Calculations on the S_Cl defect (site 6 of 6) in Sb4P3Cl3 [Pm] (dopant: S, 16.7%) with PBE+D3(BJ) yield an a-axis lattice constant of 11.52 angstrom, a b-axis length of 3.795 angstrom, a c of 11.43 angstrom, an average bond length at the dopant site (2 nearest neighbors) of 2.539 angstrom and a ΔV/V (per-atom volumes) of -0.107 %.
Calculations on the V_Mg^0 defect in half-Heusler BiMgLi [F-43m] (24-atom cell, μ_i = μ_i(pure element)) with GGA-PBEsol yield a defect formation enthalpy ΔH_f of 2.0 eV.
Calculations on GaBP2(11-20) surface [P3m1] (film thickness 7.0 Å) with HSE06@PBE yield an electron affinity (EA) of 3.9 eV.
With AM05, we obtain for gamma-nickel a calculated band gap of 0.0 eV. Measurements on it find a band gap of 0 eV (a metal, no gap).
With GGA-PBEsol, we obtain for a neutral O vacancy (4-fold site) in Hf2ZrTiO8 [I-42m] (24-atom cell) a maximum atomic displacement in the host lattice of 0.230 angstrom.
With LDA, we obtain for NiCoFe2(110) surface [Pmmm] (film thickness 4.0 Å) a near-Fermi-level density of states (DOS, window half-width ≈ 0.2 eV) of 1.040 states/eV per atom, a spin polarisation in the vicinity of the Fermi level of -61.15 % and a maximum local spin moment of 2.820 Bohr magnetons.
With GGA-PBEsol, we obtain for IrNiSi2(100) surface [Pmn2_1] (film thickness 6.9 Å) a near-Fermi-level density of states (DOS, window half-width ≈ 0.2 eV) of 0.548 states/eV per atom.
With r²SCAN, we obtain for the Al_C defect (next to 1 C) in Si3C5 [P-43m] (substituted fraction x = 1/40) (remark: doubtful) a cell spin magnetic moment of 0.998 Bohr magnetons.
Calculations on B2 iron monoaluminide(110) surface (film thickness 4.1 Å) with LDA (remark: doubtful: it includes the strain energy of another functional's geometry) yield a specific surface energy of 2.2 J m-2.
Calculations on Al2AsN [Cm] with GGA-PBEsol yield a formation energy of -0.6 eV per atom.
Calculations on Ni4CoFe5(110) surface [P2/m] (film thickness 4.3 Å) with GGA-PBEsol yield a work function of 4.6 eV.
With GGA-PBEsol, we obtain for the Ni_Co defect in ordered Ta0.5Nb0.5Co2 [F-43m] (substituted fraction x = 1/16) an energy of substitution of 0.0 eV.
With SevenNet-l3i5 (machine-learned potential), we obtain for ordered Ge0.75Si0.25 [Cm] a volume of 23 Å³ per atom.
Calculations on H2Cd2O2BrCl(11-20) surface [P3m1] (film thickness 7.4 Å) with GGA-PBEsol yield a calculated minimum vertical band gap of 2.834 eV.
With GGA-PBEsol, we obtain for the Si_Ti^0 defect in TiSiC2 [R3m] (biaxial ε_∥ = -1%, (0001) plane in the ordered lattice's basis, cell size 64 atoms) an average outward displacement of the defect's nearest neighbors of -0.103 angstrom and a maximum atomic displacement in the host lattice of 0.138 angstrom.
Calculations on Cd3Se2S [Imm2] with GGA-PBE yield an a-axis lattice constant of 4.322 angstrom, a b-axis length of 12.97 angstrom, a c of 6.109 angstrom, a density ρ of 5.112 g/cm³, an average nearest-neighbour interatomic distance of 2.611 angstrom and a shortest interatomic distance of 2.573 angstrom.
Calculations on KO3Cl phase II(11-20) surface (film thickness 17.1 Å) with r²SCAN yield an ionization potential of 6.6 eV.
With GGA-PBE, we obtain for the O_N defect (site 4 of 6) in ordered In0.5Al0.5N [P3m1] (substituted fraction x = 1/18) an a-axis lattice constant of 3.337 angstrom, a c of 16.58 angstrom, an average bond length at the dopant site (4 nearest neighbors) of 2.195 angstrom and a ΔV/V (per-atom volumes) of 0.450 %.
Calculations on a nanosheet of ordered W0.5Mo0.5O3 [Pm] (2-layer slab) with GGA-PBE (remark: doubtful) yield an electron affinity (EA) of 8.1 eV.
With PET-OMat-S (machine-learned potential), we obtain for Al2CS [R3m] a stiffness matrix element C44 of 45.45 GPa.
Calculations on a nanosheet of diindium pentatelluride [Cmc2_1] (2-layer slab) with r2SCAN+D3(BJ) yield an average nearest-neighbour interatomic distance of 2.813 angstrom, an out-of-plane distance between the outermost atoms of 11.03 angstrom and an average interlayer spacing of 6.862 angstrom.
With GGA-PBE, we obtain for the V_C^0 defect in CaC2-type lanthanum carbide (calculated in a cell of 24 atoms) an average outward displacement of the defect's nearest neighbors of -0.296 angstrom and a maximum atomic displacement in the host lattice of 0.296 angstrom.
Calculations on a nanosheet of WSSe [Cm] (1 ML) with SevenNet-0+D3(BJ) (machine-learned potential) yield a cleavage energy of 0.5 J m-2.
Calculations on a sheet of 3R-WS2 [R3m] (2 layers) with GGA-PBE (remark: doubtful) yield an ionization potential of 5.2 eV. As measured, WS2 (R3m) has an ionisation energy of 5.74 eV (film, 1 layer).